BEEF-vdW predicts that cubic Zr₃InN (space group Pm-3m) (-1% uniaxial strain along [001]) has a volume of 18.6 Å³ per atom.
SevenNet-l3i5 (machine-learned potential) predicts that hexagonal Zr₂CoAs₂ (space group P6₃/mmc) has a volume of 17.7 Å³ per atom.
DFT (PBEsol) predicts that cassiterite (stannic oxide) (+3% biaxial strain in the (100) plane, other dimensions held) has a computed Eg^dir of 0.272 eV. When unstrained SnO2 (rutile, P42/mnm) is measured, the band gap is 3.7 eV.
DFT (LDA) predicts that monoclinic Au₂AgCu₂Zn₂ (space group C2/m) has an average DOS within approximately ±0.2 eV of the Fermi level of 0.278 states/eV per atom.
SevenNet-0+D3(BJ) (machine-learned potential) predicts that CsIBr6 (space group P-1) (started as P1) has a volume of 38.3 Å³ per atom.
DFT (r2SCAN) gives Sr7Bi3O2 (space group I4/mmm) a volume of 30.4 Å³ per atom.
hybrid DFT (HSE06) gives tetragonal Fr₂NiH₄ (space group I4/mmm) (at 3 GPa) (remark: doubtful) a reciprocal of the direction-averaged inverse hole effective mass of 7.113 mₑ.
hybrid DFT (HSE06) predicts that LaScGeN2O2 (space group P3m1) (remark: doubtful) has a reciprocal of the direction-averaged inverse hole effective mass of 1.510 mₑ.
evGW@r²SCAN gives C5H6N2S5 (space group P-1) a computed Eg^dir of 3.538 eV.
DFT (PBEsol) gives FeGa3 (space group P42/mnm) (+1.5% uniaxial strain along [100]) a reciprocal of the direction-averaged inverse hole effective mass of 1.238 mₑ, an energy relative to the unstrained structure of 1.767 meV atom⁻¹ and a tension-positive uniaxial stress of 2.466 GPa.
hybrid DFT (HSE06) gives InAl2As3 (space group Cc) a unit-cell edge length a of 7.111 Å, a b-axis lattice constant of 12.33 Å, a lattice parameter c of 7.107 Å, a crystal density of 4.445 g/cc, an average nearest-neighbor distance ⟨dNN⟩ of 2.480 Å and a lattice angle β of the conventional cell of 109.3 deg.
PET-OMAD-S (machine-learned potential) predicts that tetragonal NbVRu₄Zn₂ (space group P4/mmm) has a volume of 13.7 Å³ per atom.
DFT (PBEsol) gives tetragonal ordered Ga₀.₂Al₀.₈P₀.₈As₀.₂ (space group I-4) an elastic constant C13 of 62.66 GPa, an elastic constant C33 of 124.7 GPa, an elastic constant C44 of 59.08 GPa, a ν_VRH of 0.269, an empirical Vickers hardness estimate of 6.890 GPa and a longitudinal sound velocity vl (polycrystalline) of 6.937 km s⁻¹.
DFT (PBEsol) gives tetragonal ZrIrGa₅ (space group P4/mmm) (+2% biaxial strain in the (001) plane) a volume of 17.1 Å³ per atom.
r²SCAN0 predicts that monoclinic MgPb₃Hg₂Te₆ (space group C2) has a computed E_gap of 1.84 eV.
DFT (PBEsol) predicts that tetragonal Mn₂FeGa₃ (space group P4/mmm) has a total magnetic moment per atom of 0.33 μ_B/atom.
DFT (r2SCAN) gives trigonal ordered In₂.₅Al₀.₅N₂P (space group P3m1) (-2% uniaxial strain along [11-20]) an average DOS within approximately ±0.4 eV of the Fermi level of 0.082 states/eV per atom, an energy relative to the unstrained structure of 2.264 meV atom⁻¹ and a tension-positive uniaxial stress of -2.041 GPa.
DFT (PBEsol) predicts that rhombohedral HgInPTe (space group R3m) has a lowest q = 0 optical phonon frequency ν_opt (minus sign if imaginary) of 27.60 cm-1.
r²SCAN+rVV10 gives orthorhombic PbHgSe₂ (space group Amm2) (at 4 GPa) a volume of 24.3 Å³ per atom.
DFT (PBEsol) predicts that monoclinic Fe₂S₃N (space group Cc) has a volume of 11.4 Å³ per atom.
EAM (force field) predicts that rhombohedral MgTi₃Co₄ (space group R-3m) has an elastic constant C44 of 26.39 GPa, a ν_VRH of 0.404, a longitudinal sound velocity vl (polycrystalline) of 5.307 km s⁻¹, a polycrystalline transverse sound velocity of 2.132 km s⁻¹ and a Debye temperature ΘD from the average sound velocity of 292.1 K.
BEEF-vdW gives tetragonal ordered Zr₀.₅Ti₀.₅Co (space group P4₂/mmc) an average DOS within approximately ±0.4 eV of the Fermi level of 1.038 states/eV per atom, a spin polarization near the Fermi level of 21.38 % and a maximum site-projected spin moment of 1.042 μB.
DFT (r2SCAN) predicts that tetragonal V₅RuSi₂ (space group P-4m2) has a formation energy per atom of -0.63 eV/atom.
PET-OMat-S (machine-learned potential) predicts that cubic Pd₇Cd (space group Fm-3m) (-1.2% biaxial strain in the (110) plane) has a volume of 15.7 Å³ per atom.
GW (G0W0 from r²SCAN) gives BaSrSc4O8 (space group F-43m) a computed Eg^dir of 5.861 eV.
PET-OMat-S (machine-learned potential) predicts that cubic CrAl (space group Fd-3m) (+3% biaxial strain in the (110) plane, other dimensions held) has an energy relative to the unstrained structure of 25.45 meV atom⁻¹ and a direction-averaged in-plane stress σip (positive for tension) of 9.377 GPa.
rVV10 predicts that monoclinic GeFBr (space group P2₁/m) has a volume of 23.0 Å³ per atom.
PET-MAD-S 1.6 (machine-learned potential) gives simple cubic elemental silicon (+2.25% biaxial strain in the (001) plane) a volume of 16.3 Å³ per atom. Experiment gives unstrained Si (Fd-3m) a volume of 20.02 Å³/atom (diffraction).
hybrid DFT (HSE06) gives orthorhombic AlGaS₂Te (space group Pmm2) (+1.5% shear strain between [100] and [001]) a computed E_gap of 3.20 eV.
DFT (r2SCAN) predicts that MoWCo4Ni2 (space group Cmmm) (-2.4% biaxial strain in the (010) plane) has a unit-cell edge length a of 4.980 Å, a b-axis lattice constant of 7.179 Å, a lattice parameter c of 4.981 Å, a crystal density of 11.80 g/cc, an average nearest-neighbor distance ⟨dNN⟩ of 2.489 Å and a distance from molybdenum to the closest atom in its first coordination shell of 2.490 Å.
DFT (PBEsol) gives CsNaMgCdBi2 (space group Pmm2) an average DOS within approximately ±0.2 eV of the Fermi level of 0.065 states/eV per atom.
PBEsol+D3 gives monoclinic ordered Mg₀.₅Zn₀.₅O (space group Cm) a computed Eg^dir of 1.895 eV. In the lab, Mg0.5Zn0.5O (alloy, P63mc) shows a band gap of 4.5 eV (film).